| crystal | space group | system | method | remark | result | expt. |
|---|---|---|---|---|---|---|
| monoclinic B4 Co1 Cr1 V3 | Cm, No. 8 | - | r2SCAN | - | crystal density 6.34 g cm⁻³; DOS at the Fermi level 0.501 per eV per atom | - |
| InN | F-43m | - | r2SCAN | - | crystal density 6.85 g cm⁻³; energy relative to competing phases 13 meV/atom; cohesive energy E_c 3.68 eV atom⁻¹; DOS at the Fermi level 0.00 per eV per atom | density = 6.97 g/cm³ (cubic, X-ray); InN (wurtzite, P63mc): cohesive energy = 175 kcal/mol |
| pyrolusite (MnO2) | - | - | r2SCAN+U | - | magnetic moment per atom 0.00 Bohr magnetons per atom | - |
| Li3GaGe2 | Cmcm | (112) surface | r2SCAN+rVV10 | - | surface energy 0.65 J m-2 | - |
| trirutile MgSb2O6 | - | - | HSE06 | - | enthalpy of formation -1.78 eV atom⁻¹ | formation enthalpy = -1733 kJ/mol (at 298 K, from the Gibbs energy and entropy) |
| tetragonal Cu2 H2 Pt3 Zn1 | P4/mmm, No. 123 | - | r2SCAN | - | average volume per atom 11.0 A^3/atom | - |
| orthorhombic Hf1 O4 Sn1 | Cmmm, No. 65 | temperature: 300, grain: 20 | r2SCAN | - | r2SCAN BTE lattice thermal conductivity along c at 300 K 46.55 W m⁻¹ K⁻¹ | - |
| hexagonal Ge3 Zr5 (0001) | P63/mcm, No. 193 | - | r2SCAN | - | surface energy 1.78 J m-2 | - |
| MgHf3S6 | I41/amd | - | r2SCAN+rVV10 | - | crystal density 5.82 g cm⁻³; energy relative to competing phases 54 meV/atom; cohesive energy E_c 5.76 eV atom⁻¹; DOS at the Fermi level 0.47 per eV per atom | - |
| cubic Ge1 N4 Sn2 | Fd-3m, No. 227 | - | r2SCAN | - | magnetic moment per atom 0.00 Bohr magnetons per atom | - |
| monoclinic F4 Mo1 Rb1 | P21/c, No. 14 | - | r2SCAN | - | largest atomic magnetic moment 1.61 Bohr magnetons; volume magnetization μ_0M 0.00 T; E(lowest non-FM order) − E(FM) -76 meV per magnetic atom | - |
| TaBe2 | Fd-3m | - | PBEsol | - | crystal density 9.74 g cm⁻³; energy relative to competing phases 30 meV/atom; DOS at the Fermi level 0.56 per eV per atom | density = 9.577 g/cm³ (X-ray density) |
| K4Te3S3 | P1 | - | r2SCAN+rVV10 | - | shear modulus μ 11 GPa; Young's modulus (Y) 29 GPa | - |
| In3AsP2 | Imm2 | (100) surface | r2SCAN | - | surface energy 0.67 J m-2 | - |
| ZrW2N4 | Pbcn | temperature: 300 | r2SCAN | - | phonon thermal conductivity κ_ph in the direction where it is highest, from the Boltzmann equation with r2SCAN at 300 K 37.09 W m⁻¹ K⁻¹; average lattice thermal conductivity κ_L at 300 K without isotope scattering (Boltzmann transport equation, r2SCAN) 29.03 W m⁻¹ K⁻¹; relative weight of four-phonon processes in the scattering of heat-conducting phonons at 300 K (r2SCAN Boltzmann transport) 4.1 %; thermal-conductivity-weighted median phonon mean free path at 300 K from r2SCAN BTE calculations 68.7 nm; lattice contribution to the thermal conductivity along a at 300 K (Boltzmann transport, r2SCAN functional) 10.12 W m⁻¹ K⁻¹; lattice thermal conductivity along the b axis at 300 K (BTE, r2SCAN) 31.01 W m⁻¹ K⁻¹ | - |
| triclinic Mg1 O4 W1 | P-1, No. 2 | - | r2SCANh | - | computed smallest valence-to-conduction band separation at the same k-point 4.81 eV; computed SOC-corrected band gap 4.27 eV; crystal density 5.96 g cm⁻³; energy relative to competing phases 34 meV/atom | Mg1 O4 W1 (P2/c): optical gap = 4.17 eV (at an unstated temperature, by ultraviolet–visible spectroscopy, on a sample made by solid-state reaction), band gap = 4.95 eV (77 K, excitation threshold of thermally stimulated luminescence), density = 6.89 g/cm³ |
| Cs2CuVO4 | C2/m | temperature: 300 | Boltzmann equation in the hybrid HSE06 | - | mean ratio of phonon linewidth to phonon frequency at 300 K from the Boltzmann equation with HSE06 force constants 21.84 % | - |
| orthorhombic Cd1 Cu1 O6 Pt2 | Cmmm, No. 65 | temperature: 300 | Boltzmann equation in r2SCAN+U | without scattering by spins | average lattice thermal conductivity at 300 K (r2SCAN+U) 33.6 W m⁻¹ K⁻¹; κ_lat along the lowest-conductivity axis (T = 300 K, BTE, r²SCAN+U) 21.98 W m⁻¹ K⁻¹; lattice thermal conductivity anisotropy κ_max/κ_min at 300 K (r2SCAN+U, BTE) 2.31 | - |
| Cs2MnZrNb2O6F6 | C2/m | - | r2SCAN+U+rVV10 | - | magnetic moment per atom 0.00 Bohr magnetons per atom | - |
| M'-YTaO4 (11-1) | - | - | r2SCAN | - | surface energy 0.97 J m-2 | - |
| hexagonal Al2 Si4 Y3 Zn2 | P63/mmc, No. 194 | - | r2SCAN | - | magnetic moment per atom 0.00 Bohr magnetons per atom | - |
| hexagonal Hg1 P2 | P63/mmc, No. 194 | - | optB86b-vdW | - | crystal density 6.41 g cm⁻³; energy relative to competing phases 23 meV/atom | - |
| rhombohedral Ga2 Mg1 N2 | R-3m, No. 166 | - | HSE06 | - | p-type Fermi surface complexity factor calculated with the HSE06 hybrid functional 10.5; smallest principal hole effective mass (HSE06) 0.18 m_0; HSE06 hole effective mass along the heaviest direction 6.60 m_0; smallest HSE06 direct gap between the top two valence bands near the band edge 0.79 eV; assured HSE06 complexity factor for holes 9.4; assured hole density-of-states effective mass (HSE06) 2.09 m_0 | - |
| monoclinic Al1 Au1 Mg2 O4 | P2/m, No. 10 | - | r2SCAN+rVV10 | - | enthalpy of formation -2.55 eV atom⁻¹ | - |